r²SCAN gives the (1 1 1) facet of Cu3Au-type La3In (14.7 Å thick layer) a N(E) within ~0.2 eV of EF of 1.179 states/eV per atom.

HSE06@PBE predicts that the (11-20) facet of ferroelectric LiNbO3 in R3c, No. 161 (5.1 Å thick layer) has a theoretical VBM–CBM gap of 5.5 eV. As measured, bulk LiNbO3 (R3c) has an optical gap of 3.78 eV.

PBE gives the (010) surface of NbMo in Cmmm (6.9 Å film) a surface formation energy of 2.6 J/m².

PBEsol predicts that a substitutional N impurity at the O site in LiNbO3-type LiTaO3 (8.33% N-doped) has a net magnetic moment of the simulation cell (spin only) of 0.999 μB and a maximum spin magnetic moment on a single atom of 0.497 μB.

PET-MAD-S 1.6 (machine-learned potential) predicts that the (1 0 0) facet of MoGeSi in I4mm, No. 107 (4.9 Å thick layer) has a surface formation energy of 2.3 J/m².

GFN1-xTB (tight binding) predicts that ordered In0.2Ga0.2Al0.6As in Cm, No. 8 has a volume of 23 Å³/atom.

MACE-MPA-0 (machine-learned potential) predicts that the (1 0 0) facet of PdSe2 in Pa-3, No. 205 (9.3 Å thick layer) has a surface formation energy of 0.2 J/m².

PBE predicts that a neutral vacancy on the Ge sublattice (site 5 of 6) in ordered Si0.5Ge0.5 in Cm, No. 8 (36-atom simulation cell) has a mean radial shift ⟨Δr⟩ of the defect's first neighbours (negative if inward) of -0.271 angstrom and a maximum host-atom displacement of 0.414 angstrom.

PBEsol predicts that EuPtAl3 in Fmm2, No. 42 has a N(E) within ~0.4 eV of EF of 1.118 states/eV per atom, a spin polarisation near the Fermi level of 58.90 % and a maximum spin magnetic moment on a single atom of 6.651 μB.

PBE predicts that Ti4CN3 in Cmmm, No. 65 has a lattice parameter along the a axis of 6.041 angstrom, a unit-cell parameter b of 8.539 angstrom and a c of 3.014 angstrom.

PBE gives elpasolite Cs2NaInF6 a theoretical largest eigenvalue gap in the neighborhood of the Fermi level of 5.318 eV and a theoretical energy of the lowest unoccupied state relative to the highest occupied state of 5.318 eV.

PBEsol gives a neutral Pt-on-Te antisite in PtSeTe in P3m1 (27-atom cell) a mean radial shift ⟨Δr⟩ of the defect's first neighbours (negative if inward) of -0.094 angstrom and a maximum host-atom displacement of 0.249 angstrom.

r²SCAN gives the (11-20) facet of ordered In0.2Ga0.8As in R3m, No. 160 (8.1 Å thick layer) (remark: doubtful: it includes the strain energy of another functional's geometry) a surface formation energy of 0.6 J/m².

vdW-DF-C09 gives ordered Cs0.5K0.5MgF3 in Fm-3m, No. 225 an isotropic aggregate VP of 6.045 km s⁻¹, a transverse elastic wave velocity in the polycrystal of 3.579 km s⁻¹ and a θD from the mean sound velocity of 490.6 K.

PBEsol predicts that the (10-10) surface of Ru3Co2NiAl6 in P-3m1 (7.1 Å film) has a mean nearest-neighbour (NN) spacing of 2.458 angstrom, a film thickness measured between the outermost atomic centers of 5.969 angstrom and a minimum interatomic distance of 2.396 angstrom.

r²SCAN predicts that the (110) surface of C in Fd-3m (6.3 Å film, hydrogen-capped) has a conduction band minimum below the vacuum level of 0.6 eV.

r2SCAN+rVV10 predicts that CoIr2Si6 in Immm, No. 71 has a N(E) within ~0.4 eV of EF of 0.333 states/eV per atom.

PET-OMat-S (machine-learned potential) predicts that a neutral vacancy on the La sublattice in La4Sb3 in I-43d, No. 220 (supercell of 28 atoms, under lanthanum-rich conditions) has a formation energy E_f of 1.7 eV.

PBE+D3(BJ) predicts that a 2D form of BiSbSe2Te in C2/m, No. 12 (number of layers: 2) has a conduction band minimum below the vacuum level of 4.7 eV.

PBE gives Al4AsP2Sb in Amm2 a D_calc of 3.216 g/cc, a mean nearest-neighbour (NN) spacing of 2.447 angstrom, a lattice parameter along the a axis of 4.058 angstrom, a unit-cell parameter b of 8.120 angstrom, a c of 11.49 angstrom and an average bond length from As to its 4 closest atoms of 2.497 angstrom.

LAK predicts that the (10-11) facet of TiO2 in P6_222, No. 180 (3.9 Å thick layer) has a theoretical Eg (direct) of 3.096 eV. Experimentally, bulk TiO2 (anatase, I41/amd) has a smallest direct gap of 3.98 eV (experiment quoted from earlier work).

MACE-MPA-0 (machine-learned potential) gives ordered Si0.625Ge0.375 in Cm, No. 8 a volume of 22 Å³/atom.

PBE predicts that the (1 0 0) facet of MgSiO3 in C2/m, No. 12 (10.4 Å thick layer) has a mean nearest-neighbour (NN) spacing of 1.785 angstrom, a film thickness measured between the outermost atomic centers of 9.288 angstrom and a minimum interatomic distance of 1.630 angstrom.

HSE06 gives a thin film exposing the (001) face of InCl (~9 Å thick, outermost In replaced by Au) an ionisation energy of 6.9 eV.

PBEsol gives Nb2AlN3 in C2/m, No. 12 a formation energy from the elements of -1.2 eV/atom.

PBEsol gives a substitutional Si impurity at the Ga site (site 1 of 2) in InGa2Al3N6 in P3m1, No. 156 (16.7% Si-doped) a lattice parameter along the a axis of 3.182 angstrom, a c of 15.74 angstrom, an average of the 4 shortest interatomic distances from the doping site of 1.785 angstrom and a lattice volume change on a per-atom basis of -0.412 %.

PBE predicts that the (1 0 0) facet of TeSe in C2, No. 5 (16.7 Å thick layer) has an ionisation energy of 5.2 eV.

PBEsol predicts that Y4MgZnS8 in F-43m has a Δn (ne − no) of 0.000.

PBEsol gives xenotime YPO4 in I4_1/amd, No. 141 an electron effective mass m* of 1.44 m₀.

PBE predicts that neutral antisite Cu on the Na sublattice in NaCuAs in P6_3/mmc, No. 194 (24-atom supercell, referenced to the pure elements) has a formation energy E_f of 1.6 eV.

PET-OMAD-S (machine-learned potential) gives In2TaVO8 in Amm2, No. 38 a GH of 38.25 GPa, a VRH Young's modulus of 98.16 GPa, a highest Gamma-point phonon wavenumber of the calculated cell of 922.0 cm⁻¹ and a ΔH_mix relative to InVO4 (Cmcm) and InTaO4 (Cmcm) of 8.432 meV per atom.

PET-MAD-S 1.6+D3(BJ) (machine-learned potential) predicts that the (11-20) facet of ordered ZnSe0.5Te0.5 in R3m, No. 160 (6.3 Å thick layer) has a surface formation energy of 0.5 J/m².